{"compound": "Rb2WI6", "space_group": "Fm-3m", "method": "PET-OMat-S (machine-learned potential)", "enthalpy of formation [eV per atom]": -0.83}
{"compound": "HfWCN", "space_group": "P3m1", "method": "PET-OMat-S (machine-learned potential)", "enthalpy of formation [eV per atom]": -0.69}
{"compound": "SnSi5C6", "space_group": "Pm", "method": "DFT-PBEsol", "enthalpy of formation [eV per atom]": -0.03}
{"compound": "gamma-TiCu", "space_group": "P4/nmm", "measured": "formation enthalpy -22.25 kJ/mol, or -0.1153 eV/atom (calorimetry)", "method": "AM05", "remark": "doubtful: it includes the strain energy of another functional's geometry", "enthalpy of formation [eV per atom]": -0.15}
{"compound": "hexagonal La2O3", "space_group": "P-3m1", "measured": "formation enthalpy -1794.1 kJ/mol (298 K)", "method": "PBE+D3(BJ)", "enthalpy of formation [eV per atom]": -3.49}
{"compound": "NiTi", "space_group": "R-3m", "measured": "NiTi (B2, Pm-3m): formation enthalpy -67 kJ/mol", "method": "DFT (LDA)", "enthalpy of formation [eV per atom]": -0.12}
{"compound": "Zr2HfCN2", "space_group": "I4/mmm", "method": "SCAN", "remark": "doubtful: it includes the strain energy of another functional's geometry", "enthalpy of formation [eV per atom]": -1.74}
{"compound": "In6AlP5As2", "space_group": "R3m", "method": "DFT-PBEsol", "enthalpy of formation [eV per atom]": -0.23}
{"compound": "AgCrSSe", "space_group": "R3m", "method": "revPBE", "remark": "doubtful: it includes the strain energy of another functional's geometry", "enthalpy of formation [eV per atom]": -0.33}
{"compound": "Na2ZnGeO4", "space_group": "Pmm2", "method": "SCAN", "remark": "doubtful: it includes the strain energy of another functional's geometry", "enthalpy of formation [eV per atom]": -1.70}
{"compound": "Ti2InC MAX phase", "method": "SCAN", "remark": "doubtful: it includes the strain energy of another functional's geometry", "enthalpy of formation [eV per atom]": -0.84}
{"compound": "Lu3Mn3Ga2Si", "space_group": "P-6", "system": "spins ferromagnetic", "method": "DFT-PBE", "remark": "doubtful: it includes the strain energy of another functional's geometry", "enthalpy of formation [eV per atom]": -0.36}
{"compound": "Ga5AsSb4", "space_group": "R3m", "method": "PET-MAD-S 1.6 (machine-learned potential)", "enthalpy of formation [eV per atom]": -0.26}
{"compound": "SrPbSn2O6", "space_group": "I-42m", "method": "DFT-PBE", "remark": "doubtful: it includes the strain energy of another functional's geometry", "enthalpy of formation [eV per atom]": -1.64}
{"compound": "Al5N2P2As", "space_group": "I-4m2", "method": "DFT-PBEsol", "enthalpy of formation [eV per atom]": -0.64}
{"compound": "Sr2TiNbO6", "space_group": "I4/m", "method": "SevenNet-0 (machine-learned potential)", "enthalpy of formation [eV per atom]": -3.00}
{"compound": "D023 HfAl3", "space_group": "I4/mmm", "measured": "formation enthalpy -148 kJ/mol (powder, 300 K, high-temperature direct drop calorimetry)", "method": "DFT-PBEsol", "enthalpy of formation [eV per atom]": -0.41}
{"compound": "InB3N2P2", "space_group": "Amm2", "method": "PET-MAD-S 1.6 (machine-learned potential)", "enthalpy of formation [eV per atom]": 0.05}
{"compound": "GeO2", "space_group": "I-4m2", "measured": "GeO2 (phase not stated): formation enthalpy -580 kJ/mol, or -2.004 eV/atom (298 K)", "method": "DFT (LDA)", "enthalpy of formation [eV per atom]": -1.86}
{"compound": "SnGeC14", "space_group": "P-4m2", "method": "TPSS", "remark": "doubtful: it includes the strain energy of another functional's geometry", "enthalpy of formation [eV per atom]": 1.03}
{"compound": "Bi4SeS", "space_group": "P3m1", "method": "r²SCAN+rVV10", "remark": "doubtful: it includes the strain energy of another functional's geometry", "enthalpy of formation [eV per atom]": -0.18}
{"compound": "TiPtSe2Te2", "space_group": "Pm", "method": "optB88-vdW", "enthalpy of formation [eV per atom]": -0.65}
{"compound": "Er2CoS4", "space_group": "Fd-3m", "method": "DFT-PBE", "enthalpy of formation [eV per atom]": -1.73}
{"compound": "Zr2MoN3", "space_group": "Immm", "method": "DFT-PBEsol", "remark": "doubtful: it includes the strain energy of another functional's geometry", "enthalpy of formation [eV per atom]": -1.62}
{"compound": "BaAl2TiO6", "space_group": "P4/mmm", "method": "DFT-PBEsol", "enthalpy of formation [eV per atom]": -2.67}
{"compound": "Sc3InN4", "space_group": "Fmmm", "method": "DFT-PBEsol", "enthalpy of formation [eV per atom]": -1.49}
{"compound": "PbSiGe2", "space_group": "R3m", "method": "DFT-PBEsol", "enthalpy of formation [eV per atom]": 0.23}
{"compound": "YIn2N3", "space_group": "P-3m1", "method": "r²SCAN+rVV10", "enthalpy of formation [eV per atom]": -0.69}
{"compound": "SnGe3", "space_group": "Cm", "method": "PBE+SOC", "remark": "doubtful: it includes the strain energy of another functional's geometry", "enthalpy of formation [eV per atom]": 0.06}
{"compound": "ZrTiCo2P2", "space_group": "P-4m2", "method": "PET-OMat-S+D3(BJ) (machine-learned potential)", "enthalpy of formation [eV per atom]": -1.05}
{"compound": "LiTaN2", "space_group": "R-3m", "method": "DFT-PBEsol", "remark": "doubtful: it includes the strain energy of another functional's geometry", "enthalpy of formation [eV per atom]": -1.17}
{"compound": "InGaTe2", "space_group": "P-6m2", "method": "PBE+D3(BJ)", "enthalpy of formation [eV per atom]": -0.27}